Calculated properties

compound & space group & case & theory & remark & result & observed \\
\hline
tetragonal manganese gallium nitride & P4/mmm, #123 & - & MACE-MPA-0 (machine-learned potential) & not the ground state & mean atomic volume 11.0 Å3/atom & Mn3GaN (Pm-3m): volume 11.85 Å³/atom (diffraction) \\
KLaTiO4 & P4/nmm & -0.8% biaxial strain in the (001) plane & SevenNet-0 (machine-learned potential) & - & mean atomic volume 14.5 Å3/atom & unstrained KLaTiO4 (P4/nmm): volume 14.20 Å³/atom (298 K, diffraction) \\
monoclinic magnesium metagermanate & C2/m, #12 & biaxial ε_∥ = +1%, (001) plane & PBEsol & - & electron effective mass 0.34 m₀ & - \\
cubic tetranickel nitride & P-43m, #215 & - & PBE & - & mean atomic volume 10.8 Å3/atom & - \\